Computed values

Formula & Symmetry & Case & Theory & Remark & Result & experiment \\
\hline
FePt & R-3m & - & MS2 & - & DOS within ~0.2 eV of EF 0.729 states/eV per atom; ⟨vF⟩ 4.886 10⁵ m/s; spin polarization near EF -50.46 %; max. atomic spin moment ms 2.975 Bohr magnetons & FePt (CuAuI type, P4/mmm): ordered moment 2.8 μB (for Fe, 300 K, ordered, moment parallel to c, neutron diffraction) \\
tetragonal HfTiSe4 & I-4m2 & - & PBE & doubtful & DOS within ~0.2 eV of EF 0.177 states/eV per atom & - \\
rhombohedral ZnSiAsSb & R3m & -0.5% isotropic strain within the (0001) plane & PBE+D3(BJ) & - & DOS within ~0.2 eV of EF 0.339 states/eV per atom; ⟨vF⟩ 4.404 10⁵ m/s & - \\
SrCuP & P63/mmc & - & r2SCAN & - & DOS within ~0.2 eV of EF 0.066 states/eV per atom & - \\
rhombohedral NaMoSO & R3m & -1% isotropic strain within the (0001) plane & PBEsol & - & DOS within ~0.2 eV of EF 0.386 states/eV per atom; ⟨vF⟩ 4.469 10⁵ m/s; energy relative to the unstrained structure 1.997 meV/atom; average in-plane normal stress (+ tensile, − compressive) -2.383 GPa & - \\
hexagonal Sc3Mn3Sn2 & P-6m2 & - & AM05 & - & DOS within ~0.2 eV of EF 0.790 states/eV per atom; spin polarization near EF -32.68 %; max. atomic spin moment ms 3.052 Bohr magnetons & - \\
trigonal TaSi2CGe2 & P3m1 & at p = 6 GPa & PBEsol & doubtful: the cells may differ in a second way, such as a distortion that only some of them made, so their differences needn't come from the stated change & DOS within ~0.2 eV of EF 0.321 states/eV per atom & - \\
D023 ZrAl3 & - & at p = 2 GPa & PBE & - & DOS within ~0.2 eV of EF 0.264 states/eV per atom & - \\
monoclinic Hf2TiCrN4 & P2/m & +3% biaxial strain parallel to (100), zero out-of-plane strain & PBE & - & DOS within ~0.2 eV of EF 0.524 states/eV per atom; spin polarization near EF 6.28 %; max. atomic spin moment ms 1.920 Bohr magnetons; average in-plane normal stress (+ tensile, − compressive) 15.78 GPa & - \\
tetragonal CdPbS2 & P4/mmm & at p = 4 GPa & WC & - & DOS within ~0.2 eV of EF 0.141 states/eV per atom & - \\
HfWN2 & P-6m2 & - & LAK & - & DOS within ~0.2 eV of EF 0.237 states/eV per atom; ⟨vF⟩ 2.678 10⁵ m/s & - \\
tetragonal Ta2HfC3 & I4/mmm & with the lattice vectors of Ta2NbC3 & LDA & - & DOS within ~0.2 eV of EF 0.281 states/eV per atom & - \\
monoclinic HfVN2F2 & Pm & [100], [010] shear strain component = +0.75% & RPBE & - & DOS within ~0.2 eV of EF 0.386 states/eV per atom; spin polarization near EF 100 %; max. atomic spin moment ms 1.052 Bohr magnetons & - \\
monoclinic Se & C2/m & at p = 1 GPa & PBE+D3 & doubtful & DOS within ~0.2 eV of EF 0.252 states/eV per atom & - \\
PdNi & P-3m1 & - & LDA & - & DOS within ~0.2 eV of EF 1.991 states/eV per atom; ⟨vF⟩ 2.040 10⁵ m/s; spin polarization near EF -72.32 %; max. atomic spin moment ms 0.791 Bohr magnetons & - \\
cubic CdCu3O4 & Pm-3m & - & PW91 & - & DOS within ~0.2 eV of EF 0.702 states/eV per atom & - \\
rhombohedral GaBSb2 & R3m & - & PBEsol & - & DOS within ~0.2 eV of EF 0.042 states/eV per atom & - \\
Sn4SiGe3 & P3m1 & +3% biaxial strain in the (0001) plane, other dimensions held & PBEsol & - & DOS within ~0.2 eV of EF 0.108 states/eV per atom; energy relative to the unstrained structure 17.58 meV/atom; average in-plane normal stress (+ tensile, − compressive) 3.295 GPa & - \\
cubic V2FeSi & Fm-3m & - & PBEsol & not the ground state & DOS within ~0.2 eV of EF 1.182 states/eV per atom; ⟨vF⟩ 2.525 10⁵ m/s; spin polarization near EF 10.61 %; max. atomic spin moment ms 2.013 Bohr magnetons & - \\
rock-salt LaS & Fm-3m & - & PBE & - & DOS within ~0.2 eV of EF 0.580 states/eV per atom; ⟨vF⟩ 6.880 10⁵ m/s & - \\
tetragonal NbAg & P4/nmm & - & revPBE & - & DOS within ~0.2 eV of EF 0.796 states/eV per atom; ⟨vF⟩ 4.008 10⁵ m/s & - \\
monoclinic Ru4SiGe3 & Pm & at p = 6 GPa & PBEsol & - & DOS within ~0.2 eV of EF 0.688 states/eV per atom & - \\
orthorhombic FePtNi & Imm2 & - & WC & - & DOS within ~0.2 eV of EF 0.815 states/eV per atom; ⟨vF⟩ 3.480 10⁵ m/s; spin polarization near EF -43.50 %; max. atomic spin moment ms 2.882 Bohr magnetons & - \\
cubic MnFe & Pm-3m & - & revTPSS & - & DOS within ~0.2 eV of EF 1.094 states/eV per atom; ⟨vF⟩ 3.174 10⁵ m/s; spin polarization near EF 51.84 %; max. atomic spin moment ms 1.557 Bohr magnetons & - \\
rhombohedral In2Al3PSb4 & R3m & - & rSCAN & doubtful & DOS within ~0.2 eV of EF 0.019 states/eV per atom & - \\
cubic Fe3Sn & Fm-3m & - & r2SCAN+rVV10 & - & DOS within ~0.2 eV of EF 0.802 states/eV per atom; ⟨vF⟩ 3.585 10⁵ m/s; spin polarization near EF -57.65 %; max. atomic spin moment ms 2.721 Bohr magnetons & Fe3Sn (P63/mmc): ordered moment 2.2 μB (for Fe, saturation magnetisation) \\
NiCuIn4 & I422 & - & PBEsol & doubtful: the k-mesh, or the interpolation on it, may be too coarse & DOS within ~0.2 eV of EF 0.440 states/eV per atom & - \\
Ge2Si3C3Sn2 & P3m1 & - & rev-vdW-DF2 & - & DOS within ~0.2 eV of EF 0.211 states/eV per atom & - \\
Sr2RuSnO6 & Fm-3m & - & r2SCAN & - & DOS within ~0.2 eV of EF 0.419 states/eV per atom; spin polarization near EF -99.29 %; max. atomic spin moment ms 1.418 Bohr magnetons & - \\
Co2PdNi & Cmmm & - & r2SCAN & - & DOS within ~0.2 eV of EF 0.717 states/eV per atom; ⟨vF⟩ 4.312 10⁵ m/s; spin polarization near EF -64.18 %; max. atomic spin moment ms 2.009 Bohr magnetons & - \\
In4PAsSb2 & R3m & +2% biaxial strain in the (0001) plane & PBE & doubtful & DOS within ~0.2 eV of EF 0.055 states/eV per atom & - \\
orthorhombic TiTaNb2Rh4 & Amm2 & - & LDA & - & DOS within ~0.2 eV of EF 0.474 states/eV per atom & - \\